## NiAl, slab model of the (110) surface, about 8 Å thick, with Fe for the outermost Al
DFT-PBEsol results
work function: 4.78 eV

## 1T-CrTe₂ (P3̄m1), freestanding sheet, 4 layers
DFT (LDA) results
work function: 5.29 eV

## Ni2GaBi (Pmc21), (010) surface, 6.0 Å film
DFT-PBEsol results
work function: 3.94 eV

## B20 NiSi (P213), (001) surface, 4.5 Å film
DFT-PBEsol results
work function: 4.68 eV
experiment: NiSi (Pnma): work function = 4.84 eV

## FeCoB2 (Amm2), (010) surface, 7.2 Å film
r2SCAN+rVV10 results
remark: doubtful
work function: 4.66 eV

## TiS₂, neutral vacancy on the S sublattice (V_S) in a sheet, 48-atom cell
DFT-PBEsol results
work function: 5.61 eV

## rhombohedral Li₄Ag₂PbBi (112̄0) (R3m), 7.1 Å film
r2SCAN+SOC results
work function: 3.87 eV

## rock-salt TiC (001) (Fm3̄m), 6.4 Å film
DFT-PBEsol results
work function: 4.56 eV
experiment: work function = 3.8 eV ((001) face, experiment quoted from Oshima et al.)